Computed values

Calculations on the (010) surface plane of Al1 Ga1 N6 Sc4 (C2/m) (9.2 Å film) with r²SCAN0 yield a VBM depth below vacuum of 4.36 eV.
With optB88-vdW, we obtain for a 2D form of Br2 Lu1 O2 Sc1 (P4mm) (1 layer) (remark: doubtful) a VBM depth below vacuum of 7.73 eV.
With GGA-PBEsol, we obtain for the (0001) surface plane of beta-trisilicon tetranitride (7.3 Å film) a VBM depth below vacuum of 5.83 eV.
With HSE06@PBE, we obtain for a 2D form of Mo2 S6 W1 (Cm) (1 layer) a VBM depth below vacuum of 6.01 eV.
Experiment gives the (110) surface of TiO2 (P42/mnm) an ionisation energy of 8 eV ((110) face). With LDA, we obtain for the (110) surface of rutile TiO2 (P42/mnm) (6.4 Å film) a VBM depth below vacuum of 7.79 eV.
With PBE+D3, we obtain for the (11-20) surface plane of Al1 In1 O3 (R3c) (5.2 Å film) a VBM depth below vacuum of 6.50 eV.
Calculations on the (010) surface plane of Cd1 Hg2 Se6 Zn3 (Cm) (12.7 Å film) with HSE06@PBE yield a VBM depth below vacuum of 6.15 eV.
Calculations on a 2D form of ordered Hf<sub>0.8</sub>Zr<sub>0.2</sub>S<sub>2</sub> (C2/m) (2 layers) with LDA yield a VBM depth below vacuum of 6.38 eV.
Calculations on a 2D form of ordered Hf<sub>0.5</sub>Zr<sub>0.5</sub>Se<sub>0.5</sub>S<sub>2.5</sub> (Pm) (1 layer) with LDA yield a VBM depth below vacuum of 5.83 eV.
Calculations on a 2D form of 2H-tungsten(IV) telluride (4 layers) with r²SCAN yield a VBM depth below vacuum of 4.74 eV.
Calculations on the (100) surface plane of Pb3 S2 Se1 (C2/m) (12.9 Å film) with HSE06 yield a VBM depth below vacuum of 5.00 eV.
Calculations on a 2D form of ordered AlSe<sub>0.5</sub>S<sub>0.5</sub> with HSE06 yield a VBM depth below vacuum of 6.49 eV.
With PBEsol+D3(BJ), we obtain for a sheet of Bi3SbTe6 a VBM depth below vacuum of 5.33 eV.
Calculations on the (110) surface plane of elemental silicon-I (13.6 Å film, hydrogen-capped) with GGA-PBE yield a VBM depth below vacuum of 4.67 eV.
With GGA-PBEsol, we obtain for the (10-10) surface plane of Au1 O2 Sc1 (P6<sub>3</sub>/mmc) (8.4 Å film) a VBM depth below vacuum of 5.08 eV.
As measured, CuI (F-43m) has an ionisation energy of 5.2 eV. With PBE+D3(BJ), we obtain for the (110) surface of gamma-CuI (F-43m) (10.6 Å film) a VBM depth below vacuum of 4.67 eV.
Calculations on the (11-20) surface of K2ClI (R-3m) (4.5 Å film) with LDA yield a VBM depth below vacuum of 5.77 eV.
With GGA-PBEsol, we obtain for the (010) surface plane of Ge2 N2 O1 (Cmc2<sub>1</sub>) (11.6 Å film) a VBM depth below vacuum of 6.67 eV.
With TPSS, we obtain for the (110) surface plane of ordered PbS<sub>0.5</sub>Se<sub>0.5</sub> (P4/mmm) (12.0 Å film) a VBM depth below vacuum of 4.35 eV.
With GGA-PBEsol, we obtain for the (11-20) surface plane of ordered Mg<sub>0.5</sub>Cd<sub>0.5</sub>S<sub>0.5</sub>Se<sub>0.5</sub> (P3m1) (4.2 Å film) a VBM depth below vacuum of 6.36 eV.
With optB88-vdW, we obtain for the (001) surface plane of ordered Zr<sub>0.5</sub>Ti<sub>0.5</sub>O<sub>2</sub> (P2<sub>1</sub>2<sub>1</sub>2) (11.4 Å film) a VBM depth below vacuum of 4.82 eV.
Calculations on a 2D form of ordered In<sub>0.5</sub>Ga<sub>0.5</sub>S<sub>0.5</sub>Se<sub>0.5</sub> (R3m) (1 layer) with rSCAN yield a VBM depth below vacuum of 6.17 eV.
With LDA, we obtain for a 2D form of H2 Mg4 O5 (P-3m1) (1 layer) a VBM depth below vacuum of 3.84 eV.
With r²SCAN+D3(BJ), we obtain for a sheet of CdCl2 (R-3m) (2 layers) a VBM depth below vacuum of 8.35 eV.
Calculations on a 2D form of Pb1 Sb2 Te4 with r²SCAN yield a VBM depth below vacuum of 5.26 eV.
With r²SCAN0, we obtain for the (010) surface plane of cobalt diphosphide (P2<sub>1</sub>/c) (11.1 Å film) (remark: doubtful: the step to a band edge, which was taken from another method's bands, may not hold here) a VBM depth below vacuum of 6.01 eV.
Calculations on a 2D form of As1 Ge3 P2 with r²SCAN (remark: doubtful) yield a VBM depth below vacuum of 5.74 eV.
With HSE06@PBE, we obtain for the (010) surface plane of ordered Ga<sub>0.5</sub>Al<sub>0.5</sub>P (Pmc2<sub>1</sub>) (6.7 Å film) a VBM depth below vacuum of 5.96 eV.
With GGA-PBE, we obtain for the (11-20) surface plane of Au1 In1 Se2 (R3m) (8.6 Å film) a VBM depth below vacuum of 5.29 eV.
Calculations on a 2D form of ordered Ge<sub>0.5</sub>Si<sub>0.5</sub>CrSe<sub>3</sub> (R3) (2 layers) with r²SCAN (remark: doubtful) yield a VBM depth below vacuum of 6.02 eV.
With GGA-PBE, we obtain for the (010) surface plane of Be3 Mg1 O4 (Cm) (4.3 Å film) a VBM depth below vacuum of 5.74 eV.
Calculations on the (11-20) surface plane of sodium bismuth disulfide (R-3m) (6.0 Å film) with GGA-PBEsol yield a VBM depth below vacuum of 4.52 eV.